Simulation summary

Formula & Symmetry & Case & Theory & Remark & top zone-centre optical mode [cm^-1] & experimental value \\
\hline
inverse perovskite Ca$_3$SnO & - & -3% uniaxial strain along [111] & GAM & without LO-TO splitting & 280 & - \\
Na$_2$TiTeO$_6$ & R-3 & - & r2SCAN meta-GGA & without LO-TO splitting & 863 & - \\
SrLa2SnO6 & R-3 & -3% uniaxial strain along [11-20] & DFT (PBEsol) & without LO-TO splitting & 617 & - \\
TaMn$_4$Ru & F-43m & +2% biaxial strain in the (111) plane & r2SCAN meta-GGA & without LO-TO splitting & 268 & - \\
cubic perovskite KMgF$_3$ & - & +1.12% shear strain between [001] and [110] & r2SCAN meta-GGA & without LO-TO splitting & 486 & KMgF3 (Pm-3m): highest zone-centre phonon = 457 cm⁻¹ (at room temperature, by far-infrared reflectivity, on a single crystal) \\
CuAuCdGeTe4 & I-4 & - & DFT (PBEsol) & without LO-TO splitting & 212 & - \\
MgCdSTe & P3m1 & -0.5% uniaxial strain along [0001] & HSEsol & without LO-TO splitting & 355 & - \\
AgCu2SbTe4 & I-42m & -1.5% biaxial strain in the (110) plane & MACE-MPA-0 (machine-learned potential) & without LO-TO splitting & 162 & - \\
BeCd$_3$S$_2$Se$_2$ & R3m & +0.5% biaxial strain in the (10-10) plane & r2SCAN meta-GGA & without LO-TO splitting & 588 & - \\
La$_2$RhAuC & P4/mmm & - & vdW-DF2 & without LO-TO splitting & 616 & - \\
MoN & P6$_3$/mmc & - & vdW-DF3-opt1 & without LO-TO splitting & 603 & - \\
Ni$_3$SnN & Pm-3m & +3% biaxial strain in the (111) plane & DFT (PBEsol) & without LO-TO splitting & 475 & - \\
InAlB$_2$P$_4$ & Pmm2 & at 7.5 GPa & DFT-LDA & without LO-TO splitting & 689 & - \\
SrYAl4 & F-43m & -1% biaxial strain in the (110) plane & r2SCAN meta-GGA & without LO-TO splitting & 356 & - \\
LaCo$_2$Ga$_2$B & P4/mmm & +2.25% shear strain between [100] and [001] & DFT (PBEsol) & without LO-TO splitting & 560 & - \\
NiGe$_2$ & Pnnm & - & DFT (PBEsol) & without LO-TO splitting & 279 & - \\
Cd$_3$HgTl$_4$Cl$_4$ & I-42m & -1.2% biaxial strain in the (001) plane & PET-OMat-S (machine-learned potential) & without LO-TO splitting & 98 & - \\
Sc$_2$S & P-3m1 & +3.6% uniaxial strain along [1-100] & WC & without LO-TO splitting & 345 & - \\
K$_4$ZnSb$_2$ & R-3m & -2% biaxial strain in the (10-10) plane & PET-OMAD-S+D3(BJ) (machine-learned potential) & without LO-TO splitting & 304 & - \\
HfWSi$_2$C$_4$ & P3m1 & - & r2SCAN meta-GGA & without LO-TO splitting & 765 & - \\
SrMgF$_4$ & I4$_1$/a & - & HSE06 hybrid DFT & without LO-TO splitting & 518 & - \\
Cd4HgS3Te2 & R3m & +4.5% shear strain between [11-20] and [1-100] & Stillinger-Weber (force field) & without LO-TO splitting & 355 & - \\
Al$_4$As$_2$PSb & I-4 & - & HSE06 hybrid DFT & without LO-TO splitting & 398 & - \\
2H-TaS2 & P63/mmc & - & rVV10 & without LO-TO splitting & 384 & highest zone-centre phonon = 400 cm⁻¹ (2H, Raman spectroscopy) \\
Nb$_4$MoAl & P4/mmm & - & HSE06 hybrid DFT & without LO-TO splitting & 329 & - \\
L21 TiNi$_2$Ga & - & - & PET-OMat-S (machine-learned potential) & without LO-TO splitting & 250 & - \\
Zr$_2$InN & R-3m & - & HSE06 hybrid DFT & without LO-TO splitting & 528 & - \\
Cu$_2$Ga$_2$Se$_3$S & C2 & at 4 GPa & r2SCAN meta-GGA & without LO-TO splitting & 354 & - \\
ordered Si$_{0.5}$Ge$_{0.3}$Sn$_{0.2}$ & R3m & at 1 GPa & r2SCAN meta-GGA & without LO-TO splitting & 487 & - \\
Heusler LiPd$_2$Ge & Fm-3m & - & DFT (PBEsol) & without LO-TO splitting & 407 & - \\
Ga$_2$S$_2$Te & I4$_1$md & - & DFT (PBEsol) & without LO-TO splitting & 377 & - \\
PdAl & Pmmn & on the lattice of NiAl & PET-OMat-S (machine-learned potential) & without LO-TO splitting & 427 & - \\